Ba2NiMnClF7 (P21/m): calculated and measured properties

Volume
- calculated, r2SCAN+U: 16.07 Å³/atom
- expt.: 16.18 Å³/atom (diffraction)